{"compound": "wurtzite GeSi(11-20)", "system": "hydrogen-terminated film, 7.8 Å thick", "method": "HSE06@PBE", "EA [eV]": 2.84}
{"compound": "Zr2InC MAX phase", "space_group": "P63/mmc", "system": "(11-20) surface, 5.0 Å film", "method": "LDA", "calculated energy gap [eV]": 0.00}
{"compound": "orthorhombic GeSiTi(110)", "space_group": "F222", "system": "6.4 Å slab", "method": "PBE", "E_vac − EF [eV]": 4.59}
{"compound": "NbMoSe4", "space_group": "P-6m2", "system": "Bi substituting for Mo, 1 in 4", "method": "GFN1-xTB (tight binding)", "remark": "doubtful: it relaxed to a cell whose proportions differ from the given one's by over 8%", "electronic density of states near the Fermi level (within about 0.4 eV) [states/eV per atom]": 0.781}
{"compound": "monoclinic B2FeNi(010)", "space_group": "P21/m", "system": "6.0 Å slab", "method": "PBE", "E_vac − EF [eV]": 5.26}
{"compound": "NaTl-type LiCd", "space_group": "Fd-3m", "system": "(111) surface, 15.3 Å film", "method": "rSCAN", "remark": "doubtful: it includes the strain energy of another functional's geometry", "surface energy γ [J m⁻²]": 1.14}
{"compound": "CaH2O2", "space_group": "P-3m1", "system": "sheet, 1 layer", "method": "r²SCAN+D3(BJ)", "ionization potential [eV]": 5.21}
{"compound": "rhombohedral MoSTe", "space_group": "R3m", "system": "isolated sheet, layer count 4", "method": "PBE+D3(BJ)", "remark": "doubtful", "E_vac − EF [eV]": 5.80}
{"compound": "trigonal CdO3Zn2", "space_group": "P3m1", "method": "PBE+D3", "calculated E_gap (HOMO-LUMO) [eV]": 0.160}
{"compound": "rhombohedral C5Ge4Pb", "space_group": "R3m", "method": "PBEsol", "ΔEf [eV per atom]": 0.68}
{"compound": "WMoB4", "space_group": "R3m", "system": "N substituting for B (site 2 of 4), 1 in 16", "method": "SevenNet-l3i5 (machine-learned potential)", "substitution energy E_sub [eV]": 2.22}
{"compound": "monoclinic AsGa3In3Sb5", "space_group": "Cm", "method": "PBEsol", "B0 [GPa]": 48}
{"compound": "Rb2CdCl4", "space_group": "I4/mmm", "method": "PBEsol", "directionally averaged hole effective mass (harmonic mean) [m0]": 0.689}
{"compound": "Al", "space_group": "Fm-3m", "method": "PBE", "electronic density of states near the Fermi level (within about 0.4 eV) [states/eV per atom]": 0.395}
{"compound": "trigonal NiS", "space_group": "P-3m1", "method": "r²SCAN", "electronic density of states near the Fermi level (within about 0.4 eV) [states/eV per atom]": 0.712}
{"compound": "orthorhombic ClOV", "space_group": "Pmmn", "method": "PBE+D3(BJ)", "ΔEf [eV per atom]": -1.82, "experiment": "formation enthalpy = -609 kJ/mol (orthorhombic)"}
{"compound": "vacancy-ordered double perovskite Cl6Rb2Ti", "system": "Ti-site Sb (Sb_Ti), substitution level 1/4", "method": "PET-OMat-S (machine-learned potential)", "substitution energy E_sub [eV]": 4.28}
{"compound": "rhombohedral Al2NP", "space_group": "R3m", "system": "neutral P monovacancy (V_P), 28 atoms per supercell, pure elements as reference", "method": "LDA", "energy of formation [eV]": 1.10}
{"compound": "hexagonal C2MoTa", "space_group": "P-6m2", "system": "Ta-site Nb (Nb_Ta), x_Nb = 11.1%", "method": "r²SCAN", "electronic density of states near the Fermi level (within about 0.4 eV) [states/eV per atom]": 0.506}
{"compound": "monoclinic Al4GaP5", "space_group": "Cm", "method": "HSE06@PBE", "calculated largest gap near EF [eV]": 2.239, "calculated E_gap (HOMO-LUMO) [eV]": 2.239}
{"compound": "tetragonal SiTa2", "space_group": "I4/mcm", "method": "MACE-MPA-0 (machine-learned potential)", "cell volume per atom [Å^3/atom]": 16.2}
{"compound": "rhombohedral GaInS3", "space_group": "R3c", "method": "PBEsol", "lowest ω_opt(Γ) (< 0 if imaginary) [cm⁻¹]": 67.55}
{"compound": "hexagonal ClLi", "space_group": "P63mc", "method": "HSE06+D3(BJ)", "calculated lowest direct bandgap [eV]": 7.267, "experiment": "ClLi (rock-salt, Fm-3m): band gap = 9.5 eV (approximate)"}
{"compound": "Sr2NiWO6", "space_group": "I4/m", "system": "(100) surface, 11.2 Å film", "method": "HSE06", "remark": "not the ground state", "net magnetic moment μ [μB/atom]": 0.20}
{"compound": "FeIrMn2", "space_group": "Fm-3m", "method": "PBE", "electronic density of states near the Fermi level (within about 0.4 eV) [states/eV per atom]": 1.007, "DOS spin polarization near EF [%]": 66.19, "largest local spin magnetic moment μ_spin [Bohr magnetons]": 2.677}
{"compound": "ThCr2Si2-type As2BaZn2(101)", "system": "3.9 Å slab", "method": "PBEsol", "calculated energy gap [eV]": 0.60, "experiment": "bulk As2BaZn2 (tetragonal ThCr2Si2-type (beta), I4/mmm): band gap = 0.23 eV (ceramic, four-probe dc conductivity)"}
{"compound": "NaCl-type PSc", "method": "LDA", "cell volume per atom [Å^3/atom]": 17.6, "experiment": "volume = 18.74 Å³/atom (diffraction)"}
{"compound": "orthorhombic GaLiSSe(100)", "space_group": "Pmn21", "system": "3.9 Å slab", "method": "HSE06@PBE", "calculated energy gap [eV]": 3.38}
{"compound": "orthorhombic HfO2(001)", "space_group": "Pbca", "system": "15.3 Å slab", "method": "PBEsol", "remark": "doubtful: it includes the strain energy of another functional's geometry", "surface energy γ [J m⁻²]": 1.79}
{"compound": "hexagonal C3Ga3Sc(11-20)", "space_group": "P-6m2", "system": "3.4 Å slab", "method": "LDA", "remark": "doubtful: it includes the strain energy of another functional's geometry", "surface energy γ [J m⁻²]": 0.71}
{"compound": "hexagonal CaCu5", "space_group": "P6/mmm", "method": "r²SCAN", "cell volume per atom [Å^3/atom]": 14.8}
{"compound": "trigonal AuInTe2(11-20)", "space_group": "P3m1", "system": "6.8 Å slab", "method": "PBEsol", "calculated energy gap [eV]": 0.62}